Simulation summary

* hexagonal WP (tungsten monophosphide) (space group P63mc): RPBE V/N 16.6 Å³ per atom [lab value: WP (Pnma): volume 14.39 Å³/atom (diffraction)]
* hexagonal trilithium antimonide (space group P63/mmc): WC V/N 19.7 Å³ per atom [lab value: volume 19.88 Å³/atom (diffraction)]
* B32 lithium aluminide, at 5 GPa: rSCAN electronic density of states near the Fermi level (within about 0.2 eV) 0.130 states/eV per atom
* orthorhombic TiCoNi2Al2 (space group Amm2), +1.6% uniaxial strain along [010], other dimensions held: MACE-MPA-0 (machine-learned potential) strain energy Es 2.731 meV per atom, uniaxial stress σ (positive in tension) 4.288 GPa
* tetragonal ordered Sn0.25Si0.25Ge0.5 (space group I-42d), +1.5% biaxial strain in the (001) plane: PBEsol V/N 24.9 Å³ per atom
* tetragonal SrPd2As2 (space group P4/nmm): PBEsol V/N 19.5 Å³ per atom
* ordered NbS0.5Se1.5, nanosheet, on the lattice of Re2SSe3: PBEsol (remark: doubtful) electron work function 5.33 eV
* MgMnTe2 (space group P3m1): LDA (remark: not the ground state) magnetic moment per atom 1.25 μB per atom
* tetragonal In3PAs2 (space group I-4m2): r²SCAN0 computed minimum vertical band gap 1.221 eV [lab value: In3PAs2 (alloy, F-43m): band gap 0.7 eV (0 K, transmission edge and photoluminescence)]
* tetragonal LuNbN2F2 (space group P-4m2): PET-MAD-S 1.6 (machine-learned potential) (remark: without LO-TO splitting) highest-frequency Γ mode without LO–TO splitting 597 cm⁻¹
* orthorhombic ordered Hf0.5Ti0.5O2 (space group Pmc21), +0.75% biaxial strain in the (100) plane: AM05 computed E_gap 2.71 eV [lab value: Hf0.5Ti0.5O2 (orthorhombic, Pbcn): optical gap 3.42 eV (film, annealed, indirect allowed transition, XPS Hf:Ti 0.38:0.62, optical absorption)]
* rhombohedral perovskite LaCuO3: r²SCAN+D4 (remark: doubtful: it includes the strain energy of another functional's geometry) formation energy -2.35 eV/atom
* Cs2HgSe (space group P4/mmm), P4/mmm order with 67% unlike pairs: PBEsol crystal density 6.034 g/cm^3, mean nearest-neighbour (NN) spacing 3.680 Å
* hexagonal MgY6Ag (space group P-6m2): PBE V/N 28.9 Å³ per atom
* monoclinic Cu2CdHfO4 (space group C2/m), +3% biaxial strain in the (001) plane, other dimensions held: PBE mean nearest-neighbour (NN) spacing 1.978 Å, min. Hf–1NN distance 2.105 Å, longest Hf bond length in the first coordination shell 2.166 Å
* Ca2Au2Pb (space group P4/mbm), +1% uniaxial strain along [110]: PBE V/N 25.9 Å³ per atom [lab value: unstrained Ca2Au2Pb (P4/mbm): volume 24.72 Å³/atom (293 K, diffraction)]
* trigonal LiNbO2 (lithium niobite) (space group P3m1), at 4 GPa: PBE+D3(BJ) lattice constant a 2.867 Å, c lattice constant 21.21 Å, crystal density 5.798 g/cm^3, mean nearest-neighbour (NN) spacing 2.048 Å, min. O–1NN distance 1.915 Å, longest O bond length in the first coordination shell 2.147 Å
* RuNiGe2 (space group P4/mmm): SevenNet-l3i5 (machine-learned potential) (remark: without LO-TO splitting) highest-frequency Γ mode without LO–TO splitting 198 cm⁻¹
* orthorhombic Pb3HfNb2O9 (space group Cmmm), -1% biaxial strain in the (001) plane: PBEsol V/N 13.2 Å³ per atom
* rhombohedral ordered W0.5Mo0.5 (space group R-3m), at 12 GPa: PET-OMAD-S (machine-learned potential) V/N 15.3 Å³ per atom
* Ge3SiO8 (space group C2/m), -2.4% uniaxial strain along [001]: rev-vdW-DF2 harmonic mean of the directional hole effective masses 1.419 m_e
* cubic NbAg (space group Pm-3m): rSCAN electronic density of states near the Fermi level (within about 0.2 eV) 0.736 states/eV per atom, Fermi velocity averaged over the Fermi surface 3.541 10⁵ m/s
* orthorhombic ordered Mg0.75Cd0.25F2 (space group Cmmm): vdW-DF electron effective mass 0.58 m_e
* scheelite yttrium orthoniobate, at 5 GPa: PBEsol V/N 11.6 Å³ per atom [lab value: YNbO4 (C2/c) at ambient pressure: volume 12.36 Å³/atom (diffraction)]
* trigonal Bi6TeSe5 (space group P3m1): PET-OMat-S+D3(BJ) (machine-learned potential) wavenumber of the lowest-lying optical phonon at the Brillouin zone centre (negative if imaginary) 18.21 cm⁻¹
* tetragonal NbCo2Mo (space group P4mm): PBEsol wavenumber of the lowest-lying optical phonon at the Brillouin zone centre (negative if imaginary) 152.6 cm⁻¹
* orthorhombic Sn2AsBr (space group Amm2), +3% uniaxial strain along [100], other dimensions held: rev-vdW-DF2 (remark: doubtful) electronic density of states near the Fermi level (within about 0.2 eV) 0.088 states/eV per atom
* Zn2Au2O5 (space group P-3m1), on the lattice of Cd2Au2O5: PBE+D3(BJ) mean nearest-neighbour (NN) spacing 2.193 Å, mean Zn-site bond distance (CN = 6) 2.265 Å
* cubic Ba6In2NF (space group Fm-3m), -1.2% uniaxial strain along [001]: AM05 electronic density of states near the Fermi level (within about 0.2 eV) 0.886 states/eV per atom
* orthorhombic MgPb2S2Se (space group Imm2): PBEsol electron effective mass 0.22 m_e
* rhombohedral ordered Sn0.5Ge0.5Se0.5Te0.5 (space group R3m), -0.5% biaxial strain in the (11-20) plane: PBE harmonic mean of the directional hole effective masses 0.155 m_e, strain energy Es 0.381 meV per atom, mean in-plane stress σ∥ (positive = tensile) -0.354 GPa
* IrSi (space group P213): SevenNet-0 (machine-learned potential) V/N 13.7 Å³ per atom [lab value: IrSi (Pnma): volume 13.99 Å³/atom (diffraction)]